{"compound": "InLiAg6S4", "space_group": "I222", "method": "PBE", "volume per atom [A^3/atom]": 24.6}
{"compound": "RuO2", "space_group": "P42/mnm", "expt.": "volume 10.45 Å³/atom (diffraction)", "method": "PBE", "volume per atom [A^3/atom]": 10.7}
{"compound": "LaAu", "space_group": "Cmcm", "method": "vdW-DF", "volume per atom [A^3/atom]": 29.2}
{"compound": "Sn3Si", "space_group": "P-4m2", "method": "PBEsol", "volume per atom [A^3/atom]": 31.2}
{"compound": "phi-AgIn2", "space_group": "I4/mcm", "expt.": "volume 22.17 Å³/atom (diffraction)", "method": "PET-MAD-S 1.6 (machine-learned potential)", "volume per atom [A^3/atom]": 22.5}
{"compound": "zircon-type ZrSiO4", "expt.": "volume 10.94 Å³/atom (diffraction)", "method": "MACE-MPA-0+D3(BJ) (machine-learned potential)", "volume per atom [A^3/atom]": 11.2}
{"compound": "Ti3CN2", "space_group": "C2/m", "method": "PBEsol", "volume per atom [A^3/atom]": 9.5}
{"compound": "black As", "expt.": "volume 22.13 Å³/atom (diffraction)", "method": "r2SCAN+D3(BJ)", "volume per atom [A^3/atom]": 23.3}